Computed values

GeBiTe3 (P-31m) / rVV10 / incompressibility 26 GPa
Li3As (Fm-3m) / r2SCAN / volume per atom 14.1 Å3/atom; vs observed: Li3As (P63/mmc): volume = 16.27 Å³/atom (diffraction)